{"compound": "C54 TiGe2", "space_group": "Fddd", "method": "PBE", "a-axis length [Å]": 5.066, "unit cell dimension b [Å]": 8.654, "lattice constant c [Å]": 8.829, "density ρ [g cm⁻³]": 6.628, "average nearest-neighbor distance [Å]": 2.640, "closest atom–atom distance [Å]": 2.640, "lab value": "a = 8.618, b = 5.037, c = 8.796 Å (powder XRD, on the paper's own axes), density = 6.69 g/cm³ (TiSi2 type, X-ray)"}
{"compound": "Bi2SbAsSeTe5", "space_group": "Pm, No. 6", "method": "LDA", "remark": "doubtful: it includes the strain energy of another functional's geometry", "E_f [eV atom⁻¹]": -0.16}
{"compound": "Li2CdSiGe2", "space_group": "R3m, No. 160", "system": "point defect Zn_Li (site 2 of 2), 1 of 8 replaced", "method": "optB88-vdW", "remark": "doubtful: it includes the strain energy of another functional's geometry", "ΔE_sub [eV]": 1.28}
{"compound": "Nb2CS2", "system": "point defect Ta_Nb in a sheet, 1 of 14 replaced", "method": "LDA", "remark": "doubtful", "near-Fermi-level density of states (DOS, window half-width ≈ 0.4 eV) [states/eV per atom]": 0.266}
{"compound": "rock salt rubidium bromide", "space_group": "Fm-3m, No. 225", "system": "(1 1 0) slab, thickness t = 14.9 Å", "method": "PBE", "E_vac − E_VBM [eV]": 5.45}
{"compound": "GaAlP2", "space_group": "P-4m2", "system": "neutral Ga-on-P antisite, 32-atom cell", "method": "PBE", "remark": "doubtful: the moment doesn't fit the electron count, so bands are partly filled on this k-mesh", "net spin magnetisation per cell [μB]": 0.889, "largest atomic spin magnetic moment [μB]": 0.098}
{"compound": "Y2InN3", "space_group": "I4/mmm", "method": "PBEsol", "computed largest eigenvalue gap in the neighborhood of the Fermi level [eV]": 0.673, "computed HOMO-LUMO gap [eV]": 0.673}
{"compound": "AlBNAs", "space_group": "P-6m2, No. 187", "method": "PBE+D3(BJ)", "V/N [Å^3/atom]": 14.9}
{"compound": "ordered PdSe0.5S1.5", "space_group": "Pc, No. 7", "method": "PBEsol", "mean Se–neighbor distance (3 nearest neighbors) [Å]": 2.364}
{"compound": "CdAgZn2", "space_group": "Fm-3m, No. 225", "method": "PBEsol", "near-Fermi-level density of states (DOS, window half-width ≈ 0.4 eV) [states/eV per atom]": 0.196}
{"compound": "BaMg2Zn2Si3", "space_group": "P-4m2, No. 115", "system": "point defect Si_Mg^×, 32 atoms per supercell, pure elements as reference", "method": "r2SCAN", "remark": "doubtful: it includes the strain energy of another functional's geometry", "E_form [eV]": 1.01}
{"compound": "MgCd2O3", "space_group": "P3m1, No. 156", "system": "(11-20) slab, thickness t = 5.2 Å", "method": "r2SCAN", "E_vac − E_VBM [eV]": 5.59}